rhombohedral CaInF3 (R3m) by r2SCAN meta-GGA => shear modulus 17.6 GPa, E-modulus 45.9 GPa, Poisson ratio 0.30, ρ 4.01 g cm⁻³, B 31.7 GPa, universal anisotropy index A^U 1.5
orthorhombic Ca2Ga3Ge (Pmm2) by r2SCAN meta-GGA => shear modulus 43.2 GPa, E-modulus 103 GPa, Poisson ratio 0.19, ρ 4.43 g cm⁻³, B 52.2 GPa, universal anisotropy index A^U 0.80
orthorhombic WCrCoIr (Pmmm) by r2SCAN meta-GGA => shear modulus 134 GPa, E-modulus 335 GPa, Poisson ratio 0.25, ρ 15.4 g cm⁻³, B 220 GPa, universal anisotropy index A^U 1.0
monoclinic Ho7Au2Te2 (C2/m) by r2SCAN meta-GGA => shear modulus 36.2 GPa, E-modulus 91.7 GPa, Poisson ratio 0.27, ρ 10 g cm⁻³, B 65.4 GPa, universal anisotropy index A^U 0.10
orthorhombic LiSmEu2O4 (Pnma) by r2SCAN meta-GGA => shear modulus 61.9 GPa, E-modulus 154 GPa, Poisson ratio 0.25, ρ 7.66 g cm⁻³, B 101 GPa, universal anisotropy index A^U 0.08
CoPdF6 (R-3) by r²SCAN+U => shear modulus 31.0 GPa, E-modulus 75.1 GPa, Poisson ratio 0.21, ρ 4.80 g cm⁻³, B 40.0 GPa, universal anisotropy index A^U 2.8
tetragonal IrZn2 (P4/mmm) by r2SCAN meta-GGA => shear modulus 60.4 GPa, E-modulus 159 GPa, Poisson ratio 0.31, ρ 10.7 g cm⁻³, B 138 GPa, universal anisotropy index A^U 3.1
rhombohedral K4MnBr6 (R-3c) by r²SCAN+U+rVV10 => shear modulus 10.7 GPa, E-modulus 26.9 GPa, Poisson ratio 0.26, ρ 3.29 g cm⁻³, B 18.6 GPa, universal anisotropy index A^U 0.11 [experimental value: density = 3.18 g/cm³ (K4CdCl6 type, powder, 298 K, pycnometry and X-ray)]
tetragonal CoNi6Ga (P4/mmm) by r2SCAN meta-GGA => shear modulus 99.9 GPa, E-modulus 258 GPa, Poisson ratio 0.29, ρ 9.19 g cm⁻³, B 209 GPa, universal anisotropy index A^U 0.89
orthorhombic Rb2AgBr3 (Pnma) by r²SCAN+rVV10 => shear modulus 7.9 GPa, E-modulus 20.7 GPa, Poisson ratio 0.31, ρ 4.24 g cm⁻³, B 18.1 GPa, universal anisotropy index A^U 0.43 [experimental value: bulk modulus = 17.5 GPa (single crystal, 293 K, single-crystal X-ray diffraction in a diamond anvil cell)]
cubic Cu3FeSe4 (P-43m) by r2SCAN meta-GGA => shear modulus 18.2 GPa, E-modulus 46.6 GPa, Poisson ratio 0.28, ρ 5.53 g cm⁻³, B 35.0 GPa, universal anisotropy index A^U 0.00
trigonal Mn3B7O13F boracite by r²SCAN+U => shear modulus 83.9 GPa, E-modulus 210 GPa, Poisson ratio 0.25, ρ 3.38 g cm⁻³, B 137 GPa, universal anisotropy index A^U 0.16
NiSbF (Pmn21) by r2SCAN meta-GGA => shear modulus 25.6 GPa, E-modulus 67.0 GPa, Poisson ratio 0.31, ρ 6.53 g cm⁻³, B 57.2 GPa, universal anisotropy index A^U 0.77
monoclinic TiTeSe (P2_1/m) by r²SCAN+rVV10 => shear modulus 19.6 GPa, E-modulus 48.0 GPa, Poisson ratio 0.22, ρ 5.60 g cm⁻³, B 23.5 GPa, universal anisotropy index A^U 2.7 [experimental value: TiTeSe (CdI2 type, P-3m1): density = 5.79 g/cm³ (X-ray diffraction)]
tetragonal Ba3Y2F12 (P4/mbm) by r2SCAN meta-GGA => shear modulus 22.9 GPa, E-modulus 61.0 GPa, Poisson ratio 0.33, ρ 5.09 g cm⁻³, B 60.4 GPa, universal anisotropy index A^U 0.12
hexagonal Hf3Fe2Zn3 (P-62m) by r2SCAN meta-GGA => shear modulus 58.3 GPa, E-modulus 150 GPa, Poisson ratio 0.29, ρ 10.6 g cm⁻³, B 118 GPa, universal anisotropy index A^U 0.59